Calculated properties

compound, symmetry, case, method, remark, result, experiment
Bi₄Ni₅Sc₄, P4̄3m, -, DFT (PBE), -, formation energy -0.5 eV per atom, -
NiV, Pmma, -, DFT (r2SCAN), -, cohesive energy 4.83 eV/atom, -
Cs2TlLuF6, P21/c, -, hybrid DFT (HSE06), -, calculated least direct gap 6.49 eV, -
NaAl3P2Se2, P-4m2, "temperature: 300, doping: 20", scattering in proportion to the density of states in r2SCAN with spin-orbit coupling, -, "Seebeck coefficient with 10²⁰ electrons per cm³ at 300 K, with scattering in proportion to the density of states -58 μV/K; Seebeck coefficient with 10²⁰ holes per cm³ at 300 K, with scattering in proportion to the density of states 365 μV/K", -
Eu₂N₂O₂Ta, I4/mmm, -, r2SCAN+rVV10, -, shear modulus 96 GPa; Young's modulus 243 GPa, -
O₁₀PPbV₃, Pna2₁, -, r2SCAN+U, the magnetic order is undecided, largest atomic moment 0.75 μB; magnetisation 0.10 T, -
Na₅P₂Ru₂, I4/mmm, -, DFT (r2SCAN), -, volume 25 Å³ per atom, -
YBiSe3, P21/m, -, DFT (PBE), -, density 5.67 g/cm³; energy above competing phases 37 meV/atom; cohesive energy 4.03 eV/atom, -
Ac2MgO4, Cmce, -, hybrid DFT (HSE06), -, formation energy -3.2 eV per atom, -
CaIrZn₄, Cmcm, nonmagnetic calculation, DFT (r2SCAN), -, volume 18 Å³ per atom, -
Al₂GeY, P4/mmm, -, DFT (r2SCAN), -, magnetic moment 0.0 μB per atom, -
BaO₄Ru₂, P2₁/m, nonmagnetic calculation, DFT (r2SCAN), -, volume 14 Å³ per atom, -
CrF₅NaRb₂, I4/mmm, -, r2SCAN+U+rVV10, -, largest atomic moment 2.94 μB; magnetisation 0.00 T; lead of parallel spins over the best other order -77 meV per magnetic atom, -
CsI₃ (caesium triiodide), Pnma, -, hybrid DFT (HSE06), -, calculated least direct gap 2.77 eV, band gap 1.79 eV (single crystal)
LaMg3As3, R3m, -, r2SCAN+rVV10, -, calculated band gap 0.9 eV, -
As₂BaRb₂, P6₃/mmc, -, hybrid DFT (HSE06), -, calculated least direct gap 0.97 eV; density 3.87 g/cm³; energy above competing phases -8 meV/atom, -
Ba₂S₄Zr, I4/mmm, -, DFT (r2SCAN), -, magnetic moment 0.0 μB per atom, -
anti-K2NiF4-type OP₂Sr₄, -, -, hybrid DFT (HSE06), -, calculated least direct gap 1.98 eV; density 3.87 g/cm³; energy above competing phases -23 meV/atom, -
AsCaLiNa₇, P4/nmm, nonmagnetic calculation, DFT (PBE), -, formation energy -0.3 eV per atom, -
Np₂O₂Te, I4/mmm, -, DFT (PBE), -, volume 20 Å³ per atom, -
BaGe₂S₅, P31m, -, r2SCANh, -, volume 25 Å³ per atom, BaGe2S5 (Fd-3m): volume 25.84 Å³/atom (diffraction)
PoSeTe, R3m, -, hybrid DFT (HSE06), -, calculated least direct gap 1.13 eV, -
orthorhombic perovskite barium lead oxide, -, "species: O2, start: crystal", DFT (PBE), -, energy to give off O2 1.47 eV per molecule; mass that the first step gives off as O2 1.4 %, -
YbCl₂ (ytterbium dichloride), Pbca, -, DFT (r2SCAN), -, density 5.44 g/cm³; energy above competing phases -20 meV/atom; cohesive energy 4.16 eV/atom, density 5.27 g/cm³